We ran PET-OMAD-S (machine-learned potential) on orthorhombic PdAuPb₈ (C222, orthorhombic) and found that its volume is 27.8 Å³/atom. When FeAl (Pm-3m) is calculated with GGA-PBE, the net moment is 0.36 μB/atom. We ran GW (G₀W₀@PBE) on trigonal Li₂HfN₂ (P3̄m1, trigonal) and found that its calculated band gap is 2.72 eV. We ran MACE-MPA-0 (machine-learned potential) on monoclinic WGeTi (C2/m, monoclinic) (remark: doubtful; without LO-TO splitting) and found that its top optical phonon is 250 cm-1. Experiment gives SrTiO3 (Pm-3m) a smallest direct gap of 3.75 eV (cubic perovskite). We ran GGA-PBE on cubic SrTiO₃ (Pm3̄m, cubic) (started as Pm-3m) and found that its calculated smallest direct gap is 2.156 eV. Experimentally, unstrained Rb2CrF6 (Fm-3m) has a volume of 17.20 Å³/atom (diffraction). We ran MACE-MPA-0 (machine-learned potential) on cubic Rb₂CrF₆ (Fm3̄m, cubic) (+1% biaxial strain in the (001) plane) and found that its volume is 20.7 Å³/atom. We ran GGA-PBE on monoclinic ZrPtPd₂Si₄ (Pm, monoclinic) (at 8 GPa) and found that its calculated band gap is 0.00 eV. When monoclinic Mg₆GeZnSe₈ (C2/m, monoclinic) is calculated with DFT-LDA, the hole mass (harmonic mean over directions) is 0.582 m_e. When orthorhombic InGaNSb (Pmm2, orthorhombic) is calculated with GGA-PBE, the density of states within about 0.2 eV of the Fermi level is 0.307 states/eV per atom and the mean Fermi velocity is 7.103 10⁵ m/s. We ran GGA-PBE on orthorhombic Mn₂FeCo₃Ni₆ (Pmm2, orthorhombic) (+0.8% biaxial strain in the (001) plane) and found that its calculated band gap is 0.00 eV. We ran DFT-LDA on monoclinic SnMoSe₄ (P2/m, monoclinic) and found that its density of states within about 0.2 eV of the Fermi level is 0.539 states/eV per atom. We ran revPBE on TiTaRu2 (Fm-3m) (on the lattice of TiTaMo2) (remark: doubtful) and found that its density of states within about 0.2 eV of the Fermi level is 0.995 states/eV per atom. In the lab, NiGa (Pm-3m) shows a volume of 12.02 Å³/atom (diffraction). We ran GGA-PBE on B2 NiGa (Pm3̄m, cubic) and found that its volume is 12.5 Å³/atom. We ran rigid-ion Morse (force field) on MgZn4O5 (I-4m2) (-2.25% uniaxial strain along [001], other dimensions held) and found that its energy relative to the unstrained cell is 3.094 meV/atom and its uniaxial stress, positive in tension is -3.783 GPa. When tetragonal ordered InP₀.₅As₀.₂₅Sb₀.₂₅ (P4̄m2, tetragonal) (at 8 GPa) is calculated with PBE+D4 (remark: without LO-TO splitting), the top optical phonon is 347 cm-1. When YAlO3 (I4/mcm) is calculated with PBEsol+D3(BJ)-ATM, the lowest optical phonon at the zone centre (negative if imaginary) is -167.2 cm⁻¹.